Calculated properties

## Ti5Pd in Cmmm
r2SCAN results
V/N: 16.5 Å^3/atom

## B11 TiAu in P4/nmm
r2SCAN results
V/N: 16.9 Å^3/atom
observed: TiAu (Pm-3m): volume 17.23 Å³/atom (diffraction)